First-principles data

## rocksalt sodium hydride
r²SCAN+D4 results
volume: 13.7 Å³ per atom
measured: volume = 14.53 Å³/atom (diffraction)

## alpha-vanadium pentoxide (010) surface (Pmmn, no. 59), 17.5 Å film
r2SCAN results
surface energy per unit area: 0.76 J/m^2